Simulation summary

B-Nb2O5 (C2/c), +2% uniaxial strain along [010]
functional: PBEsol
electron effective mass m*: 1.17 mₑ
lab value: unstrained Nb2O5 (phase not stated): electron mass = 3 m_e (density-of-states)

C3 Ge7 (Imm2)
functional: GFN1-xTB (tight binding)
remark: without LO-TO splitting
top zone-centre optical mode: 563 cm⁻¹

Cu1 Se1 (P4/nmm), +0.8% biaxial strain in the (001) plane
functional: PBE+SOC
theoretical E_g: 0.0 eV

Bi1 In3 Se2 Te4, 2D slab
functional: r²SCAN
remark: doubtful
ionization energy: 5.7 eV

ordered Zr₀.₅Ti₀.₅O₂ (I4̄m2), on the lattice of HfZrO4
functional: PBEsol
remark: without LO-TO splitting
top zone-centre optical mode: 563 cm⁻¹
lab value: unstrained Zr0.5Ti0.5O2 (zirconium titanate, Zr/Ti disordered, Pbcn): highest zone-centre phonon = 790 cm⁻¹ (powder, Raman spectroscopy)

Nb1 O8 Ta1 W2 (Pm), +2% uniaxial strain along [001]
functional: PBEsol
cell volume per atom: 11 Å3/atom

Al1 C2 Lu1 Mg1 (P4̄m2)
functional: PBE
theoretical lowest direct bandgap: 1.107 eV

hexagonal-diamond Ge
functional: MACE-MPA-0 (machine-learned potential)
remark: without LO-TO splitting
top zone-centre optical mode: 275 cm⁻¹
lab value: highest zone-centre phonon = 299 cm⁻¹ (4-layer polytype, powder, Raman)

cubic BaBiO₃ (Fm3̄m)
functional: PBE
theoretical E_g: 0.0 eV

Al2 N1 P1 (P3m1)
functional: PBE
Hill shear modulus: 56.18 GPa
VRH Young's modulus: 144.2 GPa
elastic tensor component C11: 177.9 GPa
elastic tensor component C12: 77.59 GPa
elastic tensor component C13: 62.06 GPa
elastic tensor component C33: 247.1 GPa

Pb3 Zn1 (P6₃/mmc)
functional: MS2
cell volume per atom: 26 Å3/atom

CsCl-type CoFe, -3.6% biaxial strain in the (001) plane
functional: PBEsol
magnetic moment: 2.2 μB/atom
lab value: unstrained CoFe (Pm-3m): saturation moment per atom = 2.4 μB (nearly complete atomic order)

O5 Sn1 W1 (Cc), -2% uniaxial strain along [010]
functional: PBEsol
remark: doubtful
electron effective mass m*: 1.40 mₑ

In2Si2O7 (Fd-3m), at 6 GPa
functional: r²SCAN
reciprocal of the direction-averaged inverse hole effective mass: 1.594 mₑ

Au2 In1 Sb1 (P4/mmm)
functional: PBEsol
mean Fermi speed: 8.672 10⁵ m/s

YScInN3 (C2/m), at 16 GPa
functional: HSE06
theoretical E_g: 2.1 eV

ordered PbS₀.₂Se₀.₈ (Immm), +3.6% uniaxial strain along [001]
functional: mBJ
electron effective mass m*: 0.20 mₑ

GaAlN2 (P3m1), -1% uniaxial strain along [1-100]
functional: HSE06@PBE
theoretical E_g: 3.9 eV

Na1 Si1 (Pm3̄m)
functional: PBE
cell volume per atom: 20 Å3/atom
lab value: Na1 Si1 (C2/c): volume = 24.23 Å³/atom (293 K, diffraction)

Al4 C5 Hf1 Zr1 (R3m), -0.75% uniaxial strain along [11-20]
functional: PBE
near-Fermi-level density of states (DOS, window half-width ≈ 0.4 eV): 0.155 states/eV per atom
energy relative to the unstrained structure: 0.682 meV per atom
stress along the uniaxial loading direction (positive for tension): -2.470 GPa

Ba1 I2 Lu1 P1 (P6̄m2), at 6 GPa
functional: PBE0
theoretical lowest direct bandgap: 2.074 eV

ordered Hf₀.₅Zr₀.₅ (P6̄m2), at 4.5 GPa
functional: r²SCAN
cell volume per atom: 22 Å3/atom

ordered GaTe₀.₅Se₀.₅ (P3m1)
functional: MACE-MPA-0+D3(BJ) (machine-learned potential)
Hill shear modulus: 18.49 GPa
VRH Young's modulus: 46.23 GPa
elastic tensor component C11: 71.19 GPa
elastic tensor component C12: 21.81 GPa
elastic tensor component C13: 14.15 GPa
elastic tensor component C33: 44.16 GPa

Cl9 K3 Sb2 (P321)
functional: LDA
reciprocal of the direction-averaged inverse hole effective mass: 0.914 mₑ